{"compound": "yttrium aluminum selenide Y3AlSe6", "space_group": "Cmc21", "method": "r2SCAN", "computed band gap [eV]": 2.2}
{"compound": "cubic perovskite barium stannate", "method": "r2SCAN+rVV10", "computed band gap [eV]": 1.6, "experiment": "band gap = 2.99 eV (cubic perovskite, single crystal, 298 K, indirect, melt-grown, undoped, optical absorption)"}
{"compound": "calcium aluminum germanide CaAl2Ge2", "space_group": "P-3m1", "method": "r2SCANh", "computed band gap [eV]": 0.1}
{"compound": "copper platinum sulfide CuPt2S4", "space_group": "P2/m", "method": "r2SCANh", "computed band gap [eV]": 0.8}
{"compound": "calcium scandate (CaSc2O4)", "space_group": "Pnma", "method": "r2SCAN", "computed band gap [eV]": 4.0}
{"compound": "stannite Ag2ZnSiSe4", "space_group": "I-42m", "method": "r2SCAN+rVV10", "computed band gap [eV]": 0.8}
{"compound": "calcium cadmium telluride CaCd2Te3", "space_group": "Cc", "method": "HSE06", "computed band gap [eV]": 2.3}
{"compound": "LiBiO3", "space_group": "Pccn", "method": "r2SCAN", "computed band gap [eV]": 0.7, "experiment": "band gap = 1.63 eV"}
{"compound": "Ga15AlAs12P4", "space_group": "R3m", "method": "r2SCANh", "computed band gap [eV]": 1.9}
{"compound": "intermetallic YHf15Ti16Al16", "space_group": "P-3m1", "method": "r2SCAN", "computed band gap [eV]": 0.0}
{"compound": "β-silver gallium oxide", "method": "DD-r2SCANH with spin-orbit coupling", "computed band gap [eV]": 2.5, "experiment": "band gap = 2.18 eV (β, cristobalite structure)"}
{"compound": "beryllium technetium oxide Be35TcO36", "space_group": "Cm", "method": "HSE06", "computed band gap [eV]": 2.5}
{"compound": "intermetallic GdNi5", "space_group": "P6/mmm", "method": "r2SCAN", "computed band gap [eV]": 0.0}
{"compound": "CaMo16O44", "space_group": "R-3", "method": "r2SCAN", "computed band gap [eV]": 0.0}
{"compound": "intermetallic HoZrPt6", "space_group": "Fm-3m", "method": "r2SCAN", "remark": "4f levels left out", "computed band gap [eV]": 0.0}
{"compound": "β-tin monosulfide", "space_group": "Cmcm", "method": "HSE06", "computed band gap [eV]": 0.6, "experiment": "SnS (Pnma): band gap = 1.01 eV (powder, diffuse reflectance spectroscopy)"}
{"compound": "Ge5TeSe4", "space_group": "C2/m", "method": "HSE06", "computed band gap [eV]": 0.3}
{"compound": "wolframite-type scandium niobate", "space_group": "P2/c", "method": "an optimally tuned hybrid with spin-orbit coupling", "computed band gap [eV]": 5.7, "experiment": "optical gap = 4.8 eV (from a fit with excitons, not a Tauc plot, at room temperature, by diffuse reflectance, on a powder)"}
{"compound": "CsGaS2-mC16", "method": "HSE06", "computed band gap [eV]": 4.4}
{"compound": "Cu2ZnSiTeSe3", "space_group": "Cm", "method": "HSE06", "computed band gap [eV]": 1.4}
{"compound": "Bi3ScS6", "space_group": "R-3", "method": "HSE06", "computed band gap [eV]": 2.3}
{"compound": "Ti4CO", "space_group": "I41md", "method": "r2SCAN", "computed band gap [eV]": 0.0}
{"compound": "pyrite-type zinc diselenide", "method": "an optimally tuned hybrid with spin-orbit coupling", "computed band gap [eV]": 1.8}
{"compound": "neodymium iron oxide Nd3FeO6", "space_group": "Cmc21", "method": "r2SCAN+U", "remark": "4f levels left out", "computed band gap [eV]": 3.2}